Computed values

| crystal | symmetry | case | method | remark | formation energy per atom [eV/atom] | experimental value |
|---|---|---|---|---|---|---|
| In2GaAl3Sb6 | Cm, #8 | - | PET-OMat-S (machine-learned potential) | - | -0.1 | - |
| PbSc2SnO6 | R3, #146 | - | DFT (PBEsol) | - | -2.5 | - |
| TiV2W3N6 | Imm2 | - | DFT (PBE) | - | -0.8 | - |
| CsKNa2 | P4/mmm, #123 | - | DFT (PBE) | - | 0.0 | - |
| TaNbN2 | Amm2, #38 | - | DFT (PBE) | - | -1.2 | - |
| cubic strontium fluoride | - | - | PW91 | - | -4.2 | formation enthalpy -1215 kJ/mol (298 K) |
| magnesium metavanadate (MgV2O6) | C2/m, #12 | - | DFT (PBE) | doubtful: it includes the strain energy of another functional's geometry | -2.4 | formation enthalpy -2208.3 kJ/mol (298 K) |
| Zr2TiN3 | P2/m, #10 | - | DFT (PBEsol) | - | -1.9 | - |
| In9AlGa2Te3Se9 | P31m | - | DFT (LDA) | doubtful: it includes the strain energy of another functional's geometry | -0.4 | - |
| antifluorite lithium sulfide | Fm-3m, #225 | - | MACE-MPA-0+D3(BJ) (machine-learned potential) | - | -1.5 | formation enthalpy -440 kJ/mol (298 K, thermochemical tables) |
| 1T-titanium diselenide | - | 2D slab, 1-layer | PET-MAD-S 1.6 (machine-learned potential) | doubtful: it includes the strain energy of another functional's geometry | -1.3 | - |
| CsAgCl2 | P4/nmm | - | SevenNet-0 (machine-learned potential) | - | -1.3 | - |
| BaCu | P63/mmc, #194 | - | DFT (PBE) | - | -0.1 | - |
| Ga3AlO6 | Cm | - | SevenNet-0 (machine-learned potential) | - | -2.2 | - |
| In2Al4P3As3 | Cm | - | AM05 | doubtful: it includes the strain energy of another functional's geometry | -0.4 | - |
| Al2NP | P3m1, #156 | - | SCAN | doubtful: it includes the strain energy of another functional's geometry | -0.9 | - |
| BiInSe3 | C2/m, #12 | - | optB88-vdW | doubtful: it includes the strain energy of another functional's geometry | -0.4 | - |
| CrSiTe3 | - | sheet | WC | doubtful: it includes the strain energy of another functional's geometry | -0.1 | - |
| SnGe2 | P3m1, #156 | - | DFT (r2SCAN) | - | 0.1 | - |
| LaYO2I2 | Imma, #74 | 2D slab, 1-layer | optB88-vdW | doubtful: it includes the strain energy of another functional's geometry | -3.2 | - |
| Cu2InGaO4 | P-3m1 | - | SevenNet-0 (machine-learned potential) | - | -1.2 | - |
| In4Ga4AsP7 | Pm, #6 | - | revTPSS | doubtful: it includes the strain energy of another functional's geometry | -0.2 | - |
| BaGe3 | P63/mmc, #194 | - | DFT (PBE) | doubtful: it includes the strain energy of another functional's geometry | -0.3 | - |
| Cd2HfZrO6 | R3 | - | DFT (LDA) | - | -3.0 | - |